| Compound | Symmetry | Theory | Mean atomic volume [A^3/atom] | expt. |
|---|---|---|---|---|
| BaTm2ZnO5 | Pnma | HSEsol | 12.9 | volume = 13.57 Å³/atom (diffraction) |